We ran PBEsol on AlNbO4 (space group C2/c) and found that its K0 is 232 GPa.

When CaNb2O6 (space group C2/m) is calculated with PBEsol, the atomic volume is 14 Å³/atom. As measured, CaNb2O6 (Pbcn) has a volume of 12.41 Å³/atom (diffraction).

When TiAgAl₂ (space group I4̄m2) is calculated with PBEsol+DMFT, the largest local d moment surviving at long times in the paramagnet is 0.335 Bohr magnetons, the maximum equal-time d-shell moment is 1.710 Bohr magnetons and the QP mass enhancement is 1.210.

When Zr3Ti3FeSe2 (space group P31m) is calculated with PBEsol, the atomic volume is 17 Å³/atom.